Computed values

| Crystal | Symmetry | System | measured | Theory | Remark | Volume per atom [A^3/atom] |
|---|---|---|---|---|---|---|
| PdCo3B2 | Fmm2, No. 42 | uniaxial [001] strain of +1.5% | - | DFT (PBEsol) | - | 9.2 |
| cubic K2TeCl6 | Fm-3m | - | volume = 28.96 Å³/atom (diffraction) | PET-OMat-S (machine-learned potential) | - | 31.1 |
| MoSnS4 | P-6m2, No. 187 | - | - | DFT (LDA) | - | 18.8 |
| SnSb | P-6m2 | - | SnSb (Fm-3m): volume = 28.79 Å³/atom (diffraction) | LAK | - | 29.5 |
| Hg4SeTe2S | Aem2, No. 39 | - | - | DFT (PBEsol) | - | 30.7 |
| GaAgS2 | Pmn21, No. 31 | - | GaAgS2 (I-42d): volume = 21.15 Å³/atom (diffraction) | DFT (r2SCAN) | - | 21.8 |
| Ba2FeNbO6 | P4/mmm | - | - | DFT (PBE) | - | 13.7 |
| alpha-quartz SiO2 | P3221 | - | volume = 12.55 Å³/atom (diffraction) | MACE-MPA-0 (machine-learned potential) | - | 13.4 |
| In6AgNi3 | P3m1, No. 156 | biaxially strained by -2.4% in the (11-20) plane | - | DFT (PBEsol) | - | 17.9 |
| Cs2CaH2Cl2 | P4/mmm | - | - | DFT (LDA) | - | 27.8 |
| fluorite-type SrCl2 | Fm-3m, No. 225 | biaxially strained by +2% in the (001) plane | unstrained SrCl2 (Fm-3m): volume = 28.30 Å³/atom (diffraction) | CHGNet 0.3.0 (machine-learned potential) | - | 29.7 |
| AlBNP | P-6m2, No. 187 | - | - | rVV10 | doubtful: it relaxed to a cell whose proportions differ from the given one's by over 8% | 15.4 |